Q: What does SCAN give for monoclinic In2Sc5N7 (space group No. 12) (remark: doubtful)?
A: The harmonic mean of the directional hole effective masses is 0.649 m_e.

Task: estimate the HSE06@PBE result for rhombohedral SbI3 (space group No. 148).
Answer: computed electronic band gap 2.64 eV
Experimentally, it has a band gap of 2.3 eV.

Task: estimate the GGA-PBEsol result for tetragonal RhZrSr3O7 (space group No. 107).
Answer: near-Fermi-level density of states (DOS, window half-width ≈ 0.4 eV) 0.374 states/eV per atom, spin polarization near the Fermi level -29.76 % and largest atomic spin magnetic moment 0.569 μB

Task: estimate the PBE+D3 result for hexagonal AlBNP (space group No. 187).
Answer: formation energy -0.51 eV per atom

Q: What does vdW-DF give for rhombohedral B2Te3 (space group No. 167)?
A: The wavenumber of the lowest-lying optical phonon at the Brillouin zone centre (negative if imaginary) is 26.90 cm^-1.

Task: estimate the LDA result for Na2VNbO6 (space group Fm-3m) (remark: doubtful).
Answer: harmonic mean of the directional hole effective masses 1.503 m_e

Q: What does HSE give for orthorhombic ReSnS4 (space group No. 74)?
A: The largest atomic spin magnetic moment is 0.681 μB.

Q: What does HSE06@PBE give for trigonal ZnCdSSe (space group No. 156)?
A: The computed electronic band gap is 1.53 eV.
Experimentally, Cd0.5Zn0.5S0.5Se0.5 (wurtzite, P63mc) has a band gap of 2.43 eV (film, 300 K, optical transmission).